Simulation summary

We ran PBE0@PBE on a (001) slab of β-TaNO (5.2 Å slab) and found that its calculated minimum direct energy gap is 3.860 eV. In experiments on bulk TaNO (P21/c), the smallest direct gap is 2.67 eV (powder, optical).
We ran vdW-DF-cx on a (001) slab of GeSi₂ (C2/m) (hydrogen-terminated film, 3.8 Å thick) and found that its calculated minimum direct energy gap is 2.025 eV.
When a thin (110)-oriented layer of cadmium(II) telluride (CdTe) (t ≈ 14 Å, outermost Te atoms replaced with Se) is calculated with HSE06@PBE, the calculated minimum direct energy gap is 1.692 eV.
When a (100) slab of tetragonal zirconium(IV) oxide (7.2 Å slab) is calculated with DFT (PBE), the calculated minimum direct energy gap is 3.520 eV. Experiment gives ZrO2 (tetragonal, P42/nmc) a smallest direct gap of 5.87 eV (film, nanostructure, 5 nm layers in Al2O3 nanolaminate, Al2O3 absorption subtracted, optical transmission and reflection).
We ran DFT-LDA on a nanosheet of Ge₂SSe (P2₁/m) (2-layer) and found that its calculated minimum direct energy gap is 1.095 eV. In the lab, bulk Ge2SSe (alloy, Pnma) shows a smallest direct gap of 1.38 eV (polarised absorption and photoreflectance).
When a (112̄0) slab of GaAuPAs (R3m) (7.8 Å slab) is calculated with DFT (PBE) (remark: doubtful: the gap is so narrow that the bands may be crossed or inverted), the calculated minimum direct energy gap is 0.377 eV.
When a (112̄0) slab of Al₂CS (P3m1) (5.2 Å slab) is calculated with HSE06@PBE, the calculated minimum direct energy gap is 1.627 eV.
We ran DFT-LDA on a (101̄0) slab of SnGe (P6₃mc) (hydrogen-terminated film, 11.2 Å thick) and found that its calculated minimum direct energy gap is 0.326 eV.
We ran PBE+D3(BJ) on the (11-20) surface of Al2O3 (R-3) (9.7 Å film) and found that its calculated minimum direct energy gap is 3.703 eV. Experiment gives bulk Al2O3 (α, corundum, R-3c) a band gap of 8.75 eV.
We ran HSE06@PBE on a nanosheet of CdI2-type hafnium(IV) sulfide (2-layer) and found that its calculated minimum direct energy gap is 3.054 eV.
When a nanosheet of MoSeTe (P3̄m1) (4-layer) is calculated with DFT (PBEsol), the calculated minimum direct energy gap is 1.197 eV.
We ran HSE06@PBE on anatase hafnium(IV) oxide and found that its calculated minimum direct energy gap is 6.560 eV. When HfO2 (phase not stated) is measured, the smallest direct gap is 5.9 eV.